DFT results

LAK gives Ta₃Zr₂CrN₆ [P3m1] (remark: doubtful: it includes the strain energy of another functional's geometry) a heat of formation of -1.0 eV per atom.

PBE gives pyrochlore La₂Ti₂O₇ an electron effective mass m* of 0.88 mₑ.

LDA gives hexagonal BN (+2% biaxial (0001) strain at constant perpendicular cell length) a strain-induced change in total energy of 23.31 meV per atom and an average in-plane normal stress (+ tensile, − compressive) of 20.86 GPa.

PBEsol+D3(BJ) gives InAlPAs [R3m] (+2% (0001) biaxial strain) a strain-induced change in total energy of 8.331 meV per atom and an average in-plane normal stress (+ tensile, − compressive) of 2.811 GPa.

LDA predicts that Mg₂ZnO₃ [P3̄m1] (+2.4% (0001) biaxial strain) has a strain-induced change in total energy of 12.05 meV per atom and an average in-plane normal stress (+ tensile, − compressive) of 8.761 GPa.

PBEsol predicts that HfIr2 [Fd-3m] has a volume of 16 Å^3/atom.

PET-OMat-S (machine-learned potential) predicts that Mn₄N [P4̄3m] has a C11 of 181.1 GPa, a C12 of 196.3 GPa and a C44 of -59.13 GPa.

PBE predicts that KNbO3 [Pm-3m] has a volume of 13 Å^3/atom. When KNbO3 (P4mm) is measured, the volume is 12.98 Å³/atom (diffraction).

r2SCAN predicts that ScInAlN₃ [P3m1] (uniaxial strain ∥ [112̄0]: +1.5%) has a hole effective mass (harmonic mean over directions) of 0.809 mₑ, a strain-induced change in total energy of 2.416 meV per atom and a stress along the uniaxial loading direction (positive for tension) of 4.727 GPa.

PBE predicts that a freestanding sheet of CdI₂ (both in-plane lattice constants changed by -2%) has a hole effective mass (harmonic mean over directions) of 0.705 mₑ, a strain-induced change in total energy of 4.896 meV per atom and a mean normal membrane stress (tension positive) of -0.719 N/m.

PBE+D3 predicts that In2PAs [P-4m2] (+2.4% biaxial strain in the (001) plane) has a lowest optical phonon frequency at Γ (imaginary shown as negative) of 57.20 1/cm.

PBEsol gives CoRu [Cmmm] (external pressure of 6 GPa) a net magnetic moment μ of 1.0 μ_B/atom.

PBEsol predicts that GeSi₃ [P3m1] (uniaxial strain ∥ [0001]: +1.6%) has a strain-induced change in total energy of 3.026 meV per atom and a stress along the uniaxial loading direction (positive for tension) of 2.949 GPa.

PBEsol gives rock-salt NbC [Fm-3m] a bulk elastic modulus of 322 GPa. Experimentally, it has a bulk modulus of 307 GPa (initial value from lattice parameter compression, shock-based marker pressure scale, high-pressure X-ray diffraction).

PBE gives Ag₂GaAlS₄ [I4̄] a calculated direct band gap of 1.400 eV.

r2SCAN predicts that VNi3Si4 [Pm] has a near-Fermi-level density of states (DOS, window half-width ≈ 0.2 eV) of 0.411 states/eV per atom.

PBE gives Ti₈Fe₇Al₁₅ [Imm2] a cell length a of 8.420 Å, a b-axis lattice constant of 8.464 Å and a cell length c of 11.96 Å.

PBE+D3(BJ) predicts that W₃MoS₈ [P6̄m2] (+2.4% biaxial (0001) strain at constant perpendicular cell length) has a calculated band-gap energy of 0.5 eV. In the lab, Mo0.25W0.75S2 (alloy, P63/mmc) shows an optical gap of 1.9 eV (1 layer, reflectance contrast at room temperature).

r2SCAN gives SnC₂ [P3̄m1] a near-Fermi-level density of states (DOS, window half-width ≈ 0.2 eV) of 0.158 states/eV per atom.

PBE predicts that In₂GaAlO₆ [Cm] (+2% (001) biaxial strain) has a strain-induced change in total energy of 5.067 meV per atom and an average in-plane normal stress (+ tensile, − compressive) of 3.452 GPa.

LDA gives a sheet of MoPtSe2Te2 (on the lattice of ZrPtSe2Te2) a net magnetic moment μ of 0.1 μ_B/atom.

PBE gives Ni2NH [P-4m2] an average Fermi velocity of 1.758 10⁵ m/s.

PBEsol gives anti-CdCl2-type Cs₂O (-1% (0001) biaxial strain) a strain-induced change in total energy of 0.695 meV per atom and an average in-plane normal stress (+ tensile, − compressive) of -0.294 GPa.

PBEsol predicts that MnCuZnAl [P4mm] (strained +2.25% in shear between [100] and [001]) has a calculated band-gap energy of 0.0 eV.

PBE+D3(BJ) gives La₃AlC [Pm3̄m] (-1.5% (001) biaxial strain) a strain-induced change in total energy of 4.855 meV per atom and an average in-plane normal stress (+ tensile, − compressive) of -1.963 GPa.

PBEsol predicts that KGaSiO4 [P63] has a heat of formation of -2.4 eV per atom.

PBE predicts that SnSi₂ [Imma] has a maximum distance from Sn to its first-shell neighbors of 2.791 Å.

PET-MAD-S 1.6+D3(BJ) (machine-learned potential) gives trigonal Se (remark: doubtful: it relaxed to a cell whose proportions differ from the given one's by over 8%) a polycrystalline shear modulus in the Voigt-Reuss-Hill approximation of 7.80 GPa, a Young's modulus E in the Hill approximation of 19.36 GPa and an energy relative to the P3121 phase of 0.31 meV per atom. Experimentally, it has a shear modulus of 9 GPa and a Young's modulus of 23.4 GPa (hexagonal, isotropic average of single-crystal elastic constants, ultrasonics).

SevenNet-0 (machine-learned potential) predicts that LuBiAl2O6 [P4/mmm] (remark: without LO-TO splitting) has a highest phonon wavenumber at q = 0 (without LO–TO splitting) of 791 1/cm.

rev-vdW-DF2 gives MoNbN2 [P4/mmm] a calculated band-gap energy of 0.0 eV.

PET-MAD-S 1.6 (machine-learned potential) predicts that Hg2ZnTe3 [I-4m2] has a heat of formation of -0.3 eV per atom.

HSE06@PBE predicts that SiO₂ [Pna2₁] (uniaxial strain ∥ [010]: +3.6%) has a calculated band-gap energy of 7.4 eV. Measurements on unstrained SiO2 (quartz, P3121) find a band gap of 9.0 eV (approximate).